## monoclinic Nb2W2Se7Te (Cm), ε_biax = -1.5% in the (100) plane
PBE+D3(BJ) results
remark: doubtful
near-Fermi-level density of states (DOS, window half-width ≈ 0.4 eV): 0.489 states/eV per atom

## Cu2WS4 (copper tungsten sulfide), free-standing 2D crystal, +1% in-plane uniaxial strain perpendicular to the shortest lattice vector
DFT (PBEsol) results
calculated energy gap: 1.6 eV

## RbLiTa2O6 (Pmm2), +2% uniaxial strain along [100], other dimensions held
DFT (PBEsol) results
remark: doubtful
directionally averaged hole effective mass (harmonic mean): 1.945 m₀
E(ε) − E(0): 5.627 meV per atom

## orthorhombic CSn2 (Imma)
PET-OMAD-S (machine-learned potential) results
average volume per atom: 20 Å³ per atom

## hexagonal Zr2Ta3NbN6 (P-6m2)
DFT (PBEsol) results
formation energy: -1.5 eV atom⁻¹

## BiAsSe2 (P3m1)
r2SCAN+rVV10 results
remark: doubtful: it includes the strain energy of another functional's geometry
formation energy: -0.2 eV atom⁻¹

## Sr2FeTaO6 (P4/mmm), +0.8% uniaxial strain along [100]
r2SCAN meta-GGA results
net magnetization: 0.5 Bohr magnetons per atom

## SnMoS4 (P-6m2)
r2SCAN+D3(BJ) results
density: 4.729 g/cm3
mean nearest-neighbor separation: 2.497 Å
a: 3.375 Å
lattice constant c: 12.21 Å
mean Sn-site bond distance (CN = 6): 2.538 Å

## monoclinic BaC2 (barium carbide) (C2/c)
DFT (PBEsol) results
average volume per atom: 23 Å³ per atom

## anatase (titanium dioxide)
r2SCAN+D3(BJ) results
average volume per atom: 11 Å³ per atom
measured: volume 11.17 Å³/atom (diffraction)

## trigonal Mg2HgSeTe2 (P3m1)
PBE+D3(BJ) results
directionally averaged hole effective mass (harmonic mean): 0.187 m₀

## tetragonal SrSnHf2O6 (P4/mmm)
DFT (PBEsol) results
a: 4.113 Å
lattice constant c: 8.230 Å
density: 7.865 g/cm3
mean nearest-neighbor separation: 2.224 Å
min. Hf–1NN distance: 2.057 Å
d_max from Hf to its first coordination shell: 2.058 Å

## RbN2 (I4/mmm), -1.5% biaxial strain in the (100) plane
DFT (PBEsol) results
near-Fermi-level density of states (DOS, window half-width ≈ 0.2 eV): 0.614 states/eV per atom
average Fermi velocity: 3.535 10⁵ m/s
E(ε) − E(0): 1.579 meV per atom
average in-plane normal stress (+ tensile, − compressive): -0.791 GPa

## trigonal CdAl2SnO6 (P-3m1)
DFT-LDA results
Hill-averaged shear modulus G_H: 45.94 GPa
Hill-averaged Young's modulus: 122.9 GPa
elastic stiffness c11: 272.9 GPa
elastic stiffness c12: 128.2 GPa
elastic stiffness c13: 130.4 GPa
elastic stiffness c33: 106.1 GPa

## trigonal IrCo2 (P3m1), at 6 GPa
DFT (PBE) results
near-Fermi-level density of states (DOS, window half-width ≈ 0.4 eV): 1.143 states/eV per atom
maximum site-projected spin moment: 1.692 μ_B

## monoclinic CoAuCu2Sn4 (P2/m), ε_biax = -1% in the (001) plane
DFT (PBEsol) results
average volume per atom: 19 Å³ per atom

## WN (Fm-3m)
r2SCAN+SOC results
formation energy: 0.3 eV atom⁻¹
measured: WN (phase not stated): formation enthalpy -24 kJ/mol, or -0.124 eV/atom

## hexagonal ordered In0.5Ga0.5Se (P-6m2)
PBE+D3(BJ) results
formation energy: -0.5 eV atom⁻¹

## rhombohedral MgZnHf2O6 (R3)
GW (G₀W₀@PBEsol) results
calculated lowest direct bandgap: 6.473 eV

## tetragonal LaAgOSe (I41md), at 6 GPa
DFT (PBEsol) results
volumetric strain: -6.488 %

## cubic Cr3Ni20B6 (Fm-3m)
DFT (PBE) results
average volume per atom: 10 Å³ per atom

## tetragonal ordered CoGa0.5Al0.5 (P4/mmm)
DFT (PBE) results
near-Fermi-level density of states (DOS, window half-width ≈ 0.2 eV): 0.532 states/eV per atom
average Fermi velocity: 2.538 10⁵ m/s

## orthorhombic Ga2Al2AsP3 (Fmm2)
DFT (PBE) results
average volume per atom: 22 Å³ per atom

## corderoite (Hg3S2Cl2), at 4 GPa
r2SCAN meta-GGA results
average volume per atom: 24 Å³ per atom
measured: Hg3S2Cl2 (I213) at ambient pressure: volume 25.52 Å³/atom (diffraction)